Calculated properties

Crystal; Symmetry; Theory; Result; experiment
Li7N2Cl; Cmcm; HSE06; calculated band-gap energy 2.98 eV; -
tetragonal K2TiTeO6; P4mm; HSE06; calculated band-gap energy 2.61 eV; -
cubic La3OsI3; I4132; r2SCAN+rVV10; total magnetic moment per atom 0.00 μ_B/atom; -
rhombohedral Cs2Ti2O5; R-3m; r²SCAN; volume per atom 20.0 Å3/atom; -
tetragonal MnRuO4; I41/a; r2SCAN+U; formation energy from the elements -1.57 eV/atom; -
rhombohedral Ba3Ho4O9; R32; r²SCAN; "mass per unit volume 7.51 g/cm3; energy above the convex hull of competing phases 15 meV atom⁻¹"; -
graftonite Fe3(PO4)2; -; r2SCAN+U; volume per atom 11.7 Å3/atom; volume = 11.57 Å³/atom (diffraction)
tetragonal Cs2C(CN); I4/mmm; r²SCAN; total magnetic moment per atom 0.00 μ_B/atom; -
cubic Ca3Cr2Si3O12; Ia-3d; r2SCAN+U; calculated direct band gap 3.76 eV; -
tetragonal NaBaAg2Te4; P4mm; r2SCAN+rVV10; bulk elastic modulus 36 GPa; -
orthorhombic CsCuZn2Se3; Ama2; a calculation of effective masses (r2SCAN on HSE06's structure, without spin-orbit coupling); magnitude of the exchange splitting of the valence band edge 0.00 eV; -
monoclinic CoFeF6; P2/c; r2SCAN+U; "maximum on-site magnetic moment 4.06 Bohr magnetons; saturation magnetization 0.00 T; ferromagnetic stabilization energy relative to the lowest competing magnetic order -137 meV per magnetic atom"; -